Computed values

With DFT-PBE, we obtain for VNb2TaO8 (P2/m) (+2% uniaxial strain along [100], other dimensions held) (remark: doubtful) a N(E) within ~0.4 eV of E$_F$ of 0.564 states/eV per atom, a spin polarization around the Fermi energy of -1.26 %, a largest on-site spin moment of 0.258 Bohr magnetons and a strain energy per atom of 5.338 meV atom⁻¹.

Calculations on tetragonal LiInSe$_2$ (P$\bar{4}$m2) with DFT-r2SCAN (remark: without LO-TO splitting) yield a top zone-centre optical mode of 341 cm-1.

Calculations on rhombohedral ordered Si$_{0.5}$Ge$_{0.25}$Sn$_{0.25}$ (R3m) with DFT-PBE yield a volume per atom of 25.0 Å³ per atom.

With GFN1-xTB (tight binding), we obtain for monoclinic Ga$_5$AlN$_6$ (Cm) a volume per atom of 12.8 Å³ per atom.

Calculations on cubic Mg$_4$N (Pm$\bar{3}$m) with revPBE yield an E$_{form}$ of -0.23 eV per atom.

Calculations on an ultrathin sheet of NiO (constrained to the CuO lattice) with DFT-HSE06 yield a largest on-site spin moment of 0.926 Bohr magnetons.

Calculations on rock-salt CdTe (Fm-3m) with DFT-PBE yield a volume per atom of 28.8 Å³ per atom. Experimentally, CdTe (F-43m) has a volume of 34.01 Å³/atom (diffraction).

Calculations on alpha-Ga2O3 (R-3c) (-1.5% biaxial strain in the (11-20) plane) with DFT-PBE yield a lattice parameter along the a axis of 5.024 angstrom, a c-axis length of 13.44 angstrom, a ρ$_{calc}$ of 6.275 g/cm^3, a mean nearest-neighbour distance of 1.936 angstrom, a minimum distance from Ga to its nearest neighbors of 1.933 angstrom and a maximum first-shell bond length around gallium of 2.116 angstrom. As measured, unstrained Ga2O3 (alpha, R-3c) has a density of 6.44 g/cm³. As measured, unstrained Ga2O3 (α (corundum type), R-3c) has a = 4.979, c = 13.429 Å (297 K, X-ray diffraction).

With RPBE+D3, we obtain for rhombohedral CdZn$_5$O$_6$ (R3) (constrained to the MgZn$_5$O$_6$ lattice) a calculated electronic band gap of 0.62 eV.

Calculations on rock-salt ScN (Fm$\bar{3}$m) (+3% biaxial strain in (111), no Poisson relaxation) with DFT-PBE yield a mean nearest-neighbour distance of 2.304 angstrom, a minimum distance from N to its nearest neighbors of 2.304 angstrom and a maximum first-shell bond length around nitrogen of 2.304 angstrom.

With DFT-PBEsol, we obtain for monoclinic Sc$_2$GaAlS$_5$O (Cm) a ρ$_{calc}$ of 3.315 g/cm^3, a mean nearest-neighbour distance of 2.244 angstrom, a lattice parameter along the a axis of 14.77 angstrom, a cell parameter along the b axis of 3.502 angstrom, a c-axis length of 7.306 angstrom and a lattice angle β of the conventional cell of 105.8 deg.

With DFT (LDA), we obtain for rhombohedral ordered K$_{0.5}$Li$_{0.5}$Ta$_{0.5}$Nb$_{0.5}$O$_3$ (R3) a calculated electronic band gap of 2.77 eV.

Calculations on α-PbO2-type TiO$_2$ (+0.8% [001] uniaxial strain) with DFT-PBEsol yield a lattice parameter along the a axis of 4.526 angstrom, a cell parameter along the b axis of 5.488 angstrom, a c-axis length of 4.925 angstrom, a ρ$_{calc}$ of 4.337 g/cm^3, a mean nearest-neighbour distance of 1.873 angstrom and a minimum distance from O to its nearest neighbors of 1.873 angstrom. When TiO2 (Pbcn) is measured, a = 4.531, b = 5.501, c = 4.906 Å (powder, on the paper's own axes). When unstrained TiO2 (columbite TiO2-II, Pbcn) is measured, the density is 4.33 g/cm³.

Calculations on ZrSnO4 (C2) (+0.5% biaxial strain in the (001) plane) with LAK yield an electron effective mass m* of 0.68 m_0.

Calculations on antiperovskite Mn3GaC (Pm-3m) (spins alternating (111) planes) with DFT-PBE yield a N(E) within ~0.4 eV of E$_F$ of 0.813 states/eV per atom, a largest on-site spin moment of 1.739 Bohr magnetons and an energy referenced to the solution from a ferromagnetic initial guess of -6.46 meV per Mn atom. In the lab, Mn3GaC (Pm-3m) shows an ordered moment of 1.8 μB (for Mn, in the antiferromagnetic state, by neutron diffraction).

Calculations on tetragonal YCo$_2$Si$_2$ (I4/mmm) (constrained to the YCo$_2$Ge$_2$ lattice) with DFT-PBE yield a N(E) within ~0.2 eV of E$_F$ of 0.641 states/eV per atom.

With DFT-HSE06, we obtain for trigonal Ba$_2$CaHf$_3$O$_9$ (P$\bar{3}$m1) a calculated electronic band gap of 5.21 eV.

Calculations on h-BN (P63/mmc) (+1.12% shear strain between [11-20] and [1-100]) with DFT-PBE (remark: doubtful) yield a directionally averaged hole effective mass (harmonic mean) of 0.948 m_0.

With DFT-PBEsol, we obtain for Ti3MoAl8 (Amm2) (-0.75% uniaxial strain along [100]) a calculated electronic band gap of 0.00 eV.

Calculations on half-Heusler HfNiSn (-3% [111] uniaxial strain) with optB88-vdW yield a volume per atom of 19.0 Å³ per atom. In experiments on unstrained HfNiSn (F-43m), the volume is 18.76 Å³/atom (diffraction).

Calculations on an ultrathin sheet of GeSb$_2$S$_4$ (+1.2% in-plane uniaxial strain perpendicular to the shortest lattice vector) with r²SCAN+rVV10 (remark: doubtful) yield a valence band maximum below the vacuum level of 5.18 eV.

Calculations on tetragonal ordered KTa$_{0.5}$Nb$_{0.5}$O$_3$ (P4/mmm) with DFT-PBEsol (remark: doubtful) yield an electron effective mass m* of 0.39 m_0.

With SevenNet-0 (machine-learned potential), we obtain for monoclinic MgPbB$_4$C$_4$ (P2/m) (remark: without LO-TO splitting) a top zone-centre optical mode of 1090 cm-1.

Calculations on TiSi (Cmmm) (+0.75% biaxial strain in the (001) plane) with DFT-r2SCAN yield a volume per atom of 14.5 Å³ per atom.

With Stillinger-Weber (force field), we obtain for trigonal ordered Cd$_{0.5}$Zn$_{0.5}$S$_{0.5}$Se$_{0.5}$ (P3m1) ((0001) biaxial strain, ε = +1.2%) a min. optical phonon freq. at Γ (imag. as negative) of 89.02 cm-1.

Calculations on monoclinic Pt$_3$Pd$_4$NiSi$_8$ (Pm) (+3% [100] uniaxial strain) with MACE-MPA-0 (machine-learned potential) yield a strain energy per atom of 6.760 meV atom⁻¹ and an applied uniaxial stress (σ > 0 for tension) of 4.802 GPa.

With DFT-PBE, we obtain for cubic perovskite CaHfO$_3$ (Pm$\bar{3}$m) (at p = 6 GPa) a volume per atom of 13.5 Å³ per atom.

Calculations on tetragonal ordered Hf$_{0.5}$Ti$_{0.5}$O$_2$ (I$\bar{4}$m2) with DFT-r2SCAN yield a volume per atom of 12.6 Å³ per atom.

Calculations on cubic EuTiO$_3$ ((110) biaxial strain, ε = -2.4%) with DFT-PBEsol yield a ρ$_{calc}$ of 7.265 g/cm^3, a mean nearest-neighbour distance of 2.067 angstrom, a minimum distance from Ti to its nearest neighbors of 1.893 angstrom, a maximum first-shell bond length around titanium of 1.935 angstrom and a lattice strain perpendicular to the (110) planes of 1.895 %. Measurements on unstrained EuTiO3 (perovskite type, Pm-3m) find a density of 6.952 g/cm³ (X-ray cell volume).

With PET-OMat-S (machine-learned potential), we obtain for CoSnH3 (Cmcm) (remark: doubtful: it includes the strain energy of another functional's geometry) an E$_{form}$ of 0.15 eV per atom.

Calculations on hexagonal GaBNSb (P$\bar{6}$m2) with LDA (VWN) (remark: doubtful) yield a N(E) within ~0.2 eV of E$_F$ of 0.022 states/eV per atom.

Calculations on Cu3AsS4 (P-43m) with PET-MAD-S 1.6 (machine-learned potential) yield a volume per atom of 22.5 Å³ per atom. Measurements on Cu3AsS4 (Pmn21) find a volume of 18.37 Å³/atom (diffraction).